When La5YIn6 (Immm) is calculated with r²SCAN+D3(BJ)+SOC (remark: doubtful: it includes the strain energy of another functional's geometry), the formation energy from the elements is -0.65 eV/atom.
When a (110)-oriented surface of SrAg3Ga2 (C2/m) (film thickness 8.2 Å) is calculated with r²SCAN+SOC (remark: doubtful: it includes the strain energy of another functional's geometry), the γ_surf is 0.91 J m⁻².
In the lab, MgSiN2 (Pna21) shows a band gap of 5.6 eV (wurtzite-type superstructure, orthorhombic, powder, X-ray absorption and emission spectroscopy). We ran LDA on β-NaFeO2-type MgSiN2 and found that its calculated largest eigenvalue gap in the neighborhood of the Fermi level is 4.301 eV and its calculated electronic gap between occupied and empty levels is 4.301 eV.
We ran r2SCAN on MgAuSb (F-43m) and found that its lattice parameter along the a axis is 6.479 Å, its calculated density is 8.376 g/cm³, its average nearest-neighbor distance is 2.806 Å and its shortest interatomic distance is 2.806 Å.
We ran PBEsol on Ru(Fe) in Sr3HfFe2O9 (P-3m1) (1 out of 6) (remark: doubtful) and found that its substitution energy is 0.86 eV.
We ran HSE06 on the (100) surface of Y2ZrCo2 (Immm) (5.6 Å film) (remark: doubtful: it includes the strain energy of another functional's geometry) and found that its γ_surf is 1.40 J m⁻².
When Mn substituting for Mg in MgRu2Ge2 (I4/mmm) (1 in 5) is calculated with r²SCAN+rVV10, the D(E) averaged from about 0.4 eV below to about 0.4 eV above EF is 0.357 states/eV per atom, the spin polarization ratio near the Fermi energy is -7.78 %, the net spin magnetization integrated over the cell is 4.926 μ_B and the maximum spin magnetic moment on a single atom is 4.636 μ_B.
When Ba2FeNbO6 (Fm-3m) is calculated with MGGAC (remark: not the ground state; doubtful), the me* is 0.77 m0.
We ran SevenNet-l3i5 (machine-learned potential) on RbSc2F7 (Cmmm) and found that its bulk modulus is 73 GPa.
We ran PBEsol+DMFT on Fe(Nb) in 2H-NbSe2 (P63/mmc) (1 out of 8) and found that its maximum long-time d-shell magnetic moment in the paramagnetic phase is 0.271 μ_B and its largest instantaneous d-shell magnetic moment is 1.828 μ_B.
We ran BEEF-vdW on Co(Rh) (site 1 of 2) in Ti6Rh7Al16 (Fm-3m) (1 out of 7) and found that its D(E) averaged from about 0.4 eV below to about 0.4 eV above EF is 0.612 states/eV per atom.
When Fe3Pt4Ni (Pmma) is calculated with r²SCAN+rVV10, the D(E) averaged from about 0.4 eV below to about 0.4 eV above EF is 0.620 states/eV per atom, the spin polarization ratio near the Fermi energy is -47.91 % and the maximum spin magnetic moment on a single atom is 3.370 μ_B.
When hexagonal WSi2 (P6222) is calculated with r2SCAN, the calculated electronic gap between occupied and empty levels is 0.124 eV.
We ran rVV10 on a neutral S-on-Se antisite (site 2 of 3) in Hf3ZrS5Se3 (P3m1) (36-atom cell, from the pure elements) and found that its defect formation enthalpy ΔHf is -0.62 eV.
When MgFeNi2C (P4/mmm) is calculated with PBEsol, the vt (polycrystal) is 3.949 km/s and the θD^el is 596.3 K.
When Ga5AlN5As (P3) is calculated with r²SCAN0, the calculated largest eigenvalue gap in the neighborhood of the Fermi level is 3.396 eV and the calculated electronic gap between occupied and empty levels is 3.396 eV.
We ran PBEsol on Zn(Ni) (6-fold site) in Ti4Ni7Ge6 (Im-3m) (1 out of 14) and found that its substitution energy is 1.82 eV.
We ran PET-OMat-S (machine-learned potential) on TiAlNb2C4 (C2/m) and found that its polycrystalline shear modulus in the Voigt-Reuss-Hill approximation is 164.9 GPa, its E_VRH is 403.7 GPa, its Poisson's ratio (Voigt–Reuss–Hill average) is 0.224, its longitudinal acoustic velocity (polycrystalline average) is 8.819 km/s, its vt (polycrystal) is 5.259 km/s and its θD^el is 785.4 K.
We ran optB88-vdW on Pt(Au) (next to 11 Au and 1 Ti) in TiAu8 (I4/mmm) (1 out of 24) and found that its D(E) averaged from about 0.4 eV below to about 0.4 eV above EF is 0.711 states/eV per atom.
When a (001)-oriented surface of NbNiB2 (Pnma) (film thickness 4.1 Å) is calculated with HSE06, the work function is 4.73 eV.
When YLuBi2O8 (C2) is calculated with HSE06, the average distance from Bi to its 6 nearest neighbors is 2.148 Å.
When Ba(Sr) (4-fold site) in Sr9CaSi6 (C2/m) (1 out of 18) is calculated with r2SCAN, the lattice parameter along the a axis is 11.37 Å, the lattice parameter b is 15.86 Å, the c-axis lattice parameter is 8.042 Å, the average of the 4 shortest interatomic distances from the doping site is 3.355 Å and the atomic volume change ΔΩ/Ω0 is 0.623 %.
We ran LDA on Bi substituting for Se (site 3 of 4) in CsTi5Se8 (C2/m) (1 in 16) (remark: doubtful: it includes the strain energy of another functional's geometry) and found that its substitution energy is 2.45 eV.
We ran MACE-MPA-0 (machine-learned potential) on Pd5AgZn4 (P4/mmm) (remark: without LO-TO splitting) and found that its highest Γ-point phonon frequency is 181 1/cm.
When Cu(Pd) (5-fold site) in Y2Pd3ZnSi4 (P-4m2) (1 out of 12) is calculated with rev-vdW-DF2, the D(E) averaged from about 0.4 eV below to about 0.4 eV above EF is 0.340 states/eV per atom.
We ran r2SCAN on Ba2Sr2Zn (I4/mmm) and found that its calculated band-gap energy is 0.00 eV.
We ran r2SCAN on neutral V(Nb) in Hf3Ta2NbN6 (P3m1) (48-atom supercell, referenced to the pure elements) and found that its defect formation enthalpy ΔHf is 2.98 eV.
When Ca2ScTaO6 (Fm-3m) is calculated with LDA, the me* is 0.51 m0.
When neutral V(Pd) (site 2 of 3) in Ba2Pd4InSn3 (P-4m2) (periodic cell with 30 atoms) is calculated with PBEsol, the D(E) averaged from about 0.4 eV below to about 0.4 eV above EF is 0.599 states/eV per atom.
We ran r2SCAN on a (100)-oriented surface of Pd8AgZn2 (C2/m) (film thickness 6.5 Å) and found that its calculated band-gap energy is 0.00 eV.
When neutral V(Cl) in a sheet of ZrCl (36-atom cell, Zr-rich growth conditions) is calculated with HSE06 (remark: doubtful: it includes the strain energy of another functional's geometry), the defect formation enthalpy ΔHf is 0.95 eV.
When a (100) thin film of Fe2Pd8Ag (~13 Å thick, indexed on the ordered crystal's axes) is calculated with HSE06, the calculated band-gap energy is 0.00 eV.